Computed values

In experiments on Mg2Si (Fm-3m), the formation enthalpy is -67 kJ/mol. According to LDA, Ni2In-type Mg₂Si has an E_f of 0.23 eV per atom.
According to rVV10, BiScSb₂S₆ (space group R3m, #160) has an E_f of -0.79 eV per atom.
At the PBEsol level, Au4CuSn (space group Cmmm) shows an E_f of -0.03 eV per atom.
At the MACE-MPA-0 (machine-learned potential) level, Zn2Ge2PAs3 (space group C2) shows an E_f of -0.18 eV per atom.
According to PBEsol, Ru3NiAl4 (space group Pmmm) has an E_f of -0.69 eV per atom.
According to r2SCAN, Ti₅MoN₆ (space group P3̄m1, #164) has an E_f of -1.66 eV per atom.
According to PBEsol, Y₆AsPS₄ (space group C2/m, #12) has an E_f of -2.01 eV per atom.
According to r2SCAN, MnIr₂Ga (space group Fm3̄m, #225) has an E_f of -0.50 eV per atom.